Calculated properties

Calculations on Ti3Re [Immm] with r2SCAN yield a V/N of 16 Å3/atom.
Calculations on ordered CdSe0.5S0.5 [P3m1, #156] with r2SCAN+rVV10 yield a density of 5.23 g/cm3, an energy relative to the most stable decomposition products of 7 meV atom⁻¹ and a crystal binding energy relative to isolated atoms of 2.86 eV/atom.
Calculations on TiSnO4 [Cmmm, #65] with r2SCAN with independent particles and HSE06's gap, where absorption reaches 1 per μm (remark: 0.70 eV above the gap) yield an E(α = 1 μm⁻¹) of 4.11 eV.
Calculations on MnFe5 [Amm2] with r2SCAN yield a V/N of 13 Å3/atom.
With HSE06, we obtain for Fe2Ti2O7 [C2/m] a double refraction at 193 nm calculated from HSE06 hybrid-functional bands of 0.240 and a HSE06 refractive index at 193 nm of 2.11.
With r2SCAN, we obtain for ZnIn2GeN4 [Pmn21, #31] a heat of formation of -0.2 eV/atom.
Calculations on Cu2InBS4 [I-4, #82] with a model fitted to full electron-phonon transport (PBEsol, on bands fitted to HSE06's) yield an optimized power factor S²σ for electron doping (directional mean, model calibrated on full matrix elements) of 7.9 μW/(cm K²).
With r2SCAN, we obtain for the (20-21) facet of NaCaP [P-62m, #189] a surface formation energy of 0.8 J/m².
With r2SCAN, we obtain for ordered CuGaTe0.5S1.5 [C2, #5] a r2SCAN high-frequency relative permittivity of 8.52.
With Boltzmann equation in r2SCAN+rVV10, we obtain for wurtzite-derived cadmium germanium nitride a coherence fraction κC/(κP + κC) at 300 K from r2SCAN BTE calculations of 0.00 %, a max-to-min anisotropy ratio of the phonon thermal conductivity at 300 K from r²SCAN BTE calculations of 1.23, a lattice thermal conductivity along the least conductive direction at 300 K (BTE, r2SCAN) of 23.55 W m-1 K-1, a r2SCAN BTE mode-averaged phonon linewidth normalized by frequency at 300 K of 0.70 % and a Tr(κL)/3 at 300 K from DFT (r2SCAN) and the Boltzmann transport equation of 26.85 W m-1 K-1.
Calculations on ScAg3 [Pmmn] with r2SCAN yield a net magnetization of 0.0 μ_B/atom.
With r2SCAN+rVV10, we obtain for Y3Si4 [Cmcm, #63] a heat of formation of -0.8 eV/atom.
With HSE06, we obtain for CaBeTe2 [I-42d, #122] a computed bandgap of 2.5 eV.
With derived from HSE06, and from the Bethe-Salpeter equation (on r2SCAN's bands, from G0W0's gap), with any spin-orbit correction, we obtain for tetragonal BaTiO3 [P4mm] an optical gap (first bright exciton, SOC-corrected) of 3.57 eV.
Calculations on Y2BeO4 [Pnma, #62] with G0W0 with spin-orbit coupling yield a computed bandgap of 6.5 eV.
Calculations on the (120) facet of Li3PS4 (lithium orthothiophosphate) [Pmn21, #31] with r2SCAN+rVV10 yield a surface formation energy of 0.4 J/m².
Calculations on the (101) facet of PbPd2O4 [I41/a, #88] with PBEsol yield a surface formation energy of 1.1 J/m².
With the Bethe-Salpeter equation for an X-ray absorption spectrum (on r2SCAN's bands), we obtain for monazite-type bismuth(III) arsenate (remark: at one of O's 4 sites) a BSE absorption cross-section at the first O K-edge peak of 2.16 Mb.
Calculations on Bi4GeS7 [P-3m1, #164] with BSE on r2SCAN yield a S K-edge XLD of 0.19 Mb and a BSE depth of the lowest-energy S K-edge XAS peak below the CBM of -0.8 eV.
With r2SCAN, we obtain for the (010) facet of Zr2S [Pnnm, #58] a surface formation energy of 1.5 J/m².
Calculations on monoclinic copper germanium sulfide [Cc, #9] with derived from AMSET without the carriers' screening of phonons (r2SCAN's bands fitted to HSE06's, with spin-orbit coupling), and from the phonons' Boltzmann equation (r2SCAN) yield a zT_max (n-type, 300 K, calculated κ_lat) of 0.0359.
Calculations on Sr10MnRu4O20 [I4/m] with r2SCAN yield a heat of formation of -2.4 eV/atom.
Calculations on CaMg2Ga2Sn2 [Immm, #71] with r2SCAN yield a heat of formation of -0.3 eV/atom.
With r2SCAN, we obtain for the (122) facet of Pd4Cu5Al [P-1, #2] a surface formation energy of 1.6 J/m².
Calculations on Pd12Cu6Te [R-3] with HSE06 yield a computed bandgap of 0.0 eV.
Calculations on CaAlO(BO3) [Ccc2] with r2SCAN yield a lattice thermal conductivity κa at 300 K from r2SCAN BTE calculations of 3.74 W m-1 K-1, a lattice thermal conductivity along the b axis at 300 K (BTE, r2SCAN) of 2.87 W m-1 K-1, a phonon thermal conductivity along the c axis at 300 K from r2SCAN Boltzmann transport calculations of 4.59 W m-1 K-1, a thermal-conductivity-weighted median phonon mean free path at 300 K from r2SCAN BTE calculations of 26.2 nm, an average LTC at 300 K excluding isotope scattering, from r2SCAN Boltzmann transport calculations of 3.78 W m-1 K-1 and a fractional four-phonon contribution to the inverse lifetime of heat-carrying phonons at 300 K from Boltzmann transport theory at the r2SCAN level of 13.6 %.
Calculations on YScSi [I4/mmm, #139] with r2SCAN yield a density of 3.91 g/cm3, an energy relative to the most stable decomposition products of -26 meV atom⁻¹, a crystal binding energy relative to isolated atoms of 5.01 eV/atom and a D(EF) of 0.54 per eV per atom.
Calculations on ScHf3N4 [Pm-3m, #221] with r2SCAN yield a current spin polarization P (majority minus minority) of 0.00 %, a minimum directional plasma frequency of 8.02 eV, a maximum plasma frequency over all directions of 8.02 eV, a ρ0λ of 8.3 10⁻¹⁶ Ω m², a resistivity × electron MFP, best axis of 8.3 10⁻¹⁶ Ω m² and a ρλ along the worst axis of 8.3 10⁻¹⁶ Ω m².
Calculations on Cr4Ti2O9 [Cc, #9] with r2SCAN+U yield a maximum local magnetic moment of 2.41 μ_B, a spontaneous magnetization of 0.00 T and a ferromagnetic stabilization energy relative to the lowest competing magnetic order of -30 meV per magnetic atom.
Calculations on Nd2Co2SiC [Immm, #71] with r2SCAN yield a V/N of 18 Å3/atom. As measured, Nd2Co2SiC (Immm) has a volume of 17.99 Å³/atom (296 K, diffraction).
Calculations on chalcopyrite silver aluminium telluride with an optimally tuned hybrid (PBE-based) yield a tuned short-range exact-exchange mixing parameter of 34.7 % and a spread of the WF selected for tuning of 3.10 Å².
Calculations on Hf2CN [P4/mmm, #123] with r2SCAN, with independent particles yield a film k at 365 nm of 1.07 and a film refractive index at 365 nm of 2.49.